DFT results

crystal; symmetry; case; theory; remark; result; experimental value
Al1 La2 Mn1 O6; P4/mmm, No. 123; 8 GPa; hybrid DFT (HSE06); -; maximum site-projected spin moment 3.345 Bohr magnetons; -
Ag8CrO6; P63cm; -; DFT (r2SCAN); -; maximum site-projected spin moment 1.540 Bohr magnetons; -
Cs1 Cu1 F6 Mn1; C2/c, No. 15; -; PBE+U; -; maximum site-projected spin moment 3.820 Bohr magnetons; -
Fe1 In1 O3; Cmcm, No. 63; -; DFT (r2SCAN); -; maximum site-projected spin moment 4.000 Bohr magnetons; -
VCo6PO12; P1; -; PBE+U; -; maximum site-projected spin moment 2.490 Bohr magnetons; -
ordered Ta0.5Nb0.5Co2; F-43m, No. 216; magnetic ordering: ferromagnetic; DFT (PBEsol); doubtful; maximum site-projected spin moment 0.140 Bohr magnetons; -
Co1 Cu1 La2 Sb4; P-4m2, No. 115; +0.75% biaxial strain parallel to (001); DFT (PBEsol); doubtful; maximum site-projected spin moment 0.608 Bohr magnetons; -
Cr4 Fe1 S8 Zn1; F-43m, No. 216; -; DFT (r2SCAN); not the ground state; maximum site-projected spin moment 3.251 Bohr magnetons; -
cobalt(II) oxide; R3m, No. 160; -; DFT (r2SCAN); -; maximum site-projected spin moment 2.333 Bohr magnetons; CoO (Fm-3m): ordered moment 3.8 μB (for Co, bulk)
manganese phosphorus trisulfide; C2/m, No. 12; -; LDA+U; -; maximum site-projected spin moment 4.387 Bohr magnetons; ordered moment 4.43 μB (for Mn, by neutron diffraction)
Li2 Ni3 O8 V1; P2/c, No. 13; -; PBE+U; -; maximum site-projected spin moment 1.180 Bohr magnetons; -
Cu3 Fe1 O6 V2; C2/m, No. 12; -; DFT (r2SCAN); -; maximum site-projected spin moment 4.070 Bohr magnetons; -
manganese; Im-3m, No. 229; -; DFT (PBEsol); -; maximum site-projected spin moment 0.704 Bohr magnetons; Mn (I-43m): ordered moment 1.9 μB (for Mn)
Au1 Co1 F3; R-3c, No. 167; -; DFT (r2SCAN); -; maximum site-projected spin moment 2.790 Bohr magnetons; -
Mo2 Na1 O4; I41/amd, No. 141; -; MS2; -; maximum site-projected spin moment 1.614 Bohr magnetons; -
Sr2Co2O5; Cc; -; DFT (r2SCAN); -; maximum site-projected spin moment 2.850 Bohr magnetons; SrCoO2.5 (Ima2): ordered moment 3.12 μB (for Co, give or take 0.13, the larger of two, on the octahedral site, at 10 K, by neutron diffraction, on a powder)
manganese selenate; Cmcm, No. 63; ↑↓↑↓ spin stacking of (001) planes; DFT (PBEsol); -; "maximum site-projected spin moment 4.326 Bohr magnetons; total energy relative to the ferromagnetically initialized calculation -67.64 meV per Mn atom"; MnSeO4 (α, NiSO4 type, Cmcm): ordered moment 4.76 μB (for Mn, 5 K, neutron diffraction)
B1 Fe1 O4 Pt1; Pnma, No. 62; -; DFT (r2SCAN); -; maximum site-projected spin moment 4.090 Bohr magnetons; -
F7 Hf1 In1 Mn1; Cmcm, No. 63; -; DFT (r2SCAN); -; maximum site-projected spin moment 4.650 Bohr magnetons; -
Cr1 La1 O7 Si2; Cmme, No. 67; -; DFT (r2SCAN); -; maximum site-projected spin moment 2.830 Bohr magnetons; -
EuCaHfTiO6; F-43m; -; DFT (PBE); -; maximum site-projected spin moment 6.561 Bohr magnetons; -
O6 Ru1 Sr2 Zr1; P4/mmm, No. 123; -; DFT (PBE); doubtful; maximum site-projected spin moment 1.097 Bohr magnetons; -
Ba1 In4 Ni1; Pmma, No. 51; -; DFT (PBE); -; maximum site-projected spin moment 0.000 Bohr magnetons; -
nickel orthotellurate; R3, No. 146; +2% biaxial strain parallel to (0001); DFT (PBE); -; maximum site-projected spin moment 1.587 Bohr magnetons; unstrained Ni3TeO6 (R3): ordered moment 2.03 μB (for Ni, neutron powder diffraction)